Simulation summary

Q: What does DFT (LDA) give for trigonal ordered AlP0.5As0.5 (space group No. 156) (under uniaxial strain of +1.5% in the [11-20] direction, other dimensions fixed)?
A: The low-frequency dielectric constant is 11.

Q: What does DFT (PBE) give for Pb2ZrTiO6 (space group P4mm)?
A: The low-frequency dielectric constant is 78.
In experiments on PbZr0.5Ti0.5O3 (tetragonal perovskite, mainly c-axis oriented, slight rhombohedral content, P4mm), the static permittivity is 250 (film, along c, 300 K, LCR meter).

Q: What does DFT (PBEsol) give for tetragonal Ba2ZrSnO6 (space group No. 123) (+1.5% uniaxial deformation along [001])?
A: The low-frequency dielectric constant is 37.

Task: estimate the PBE+D3(BJ) result for AlPS4 (space group P-42c) (+1.6% biaxial strain in the (001) plane).
Answer: low-frequency dielectric constant 6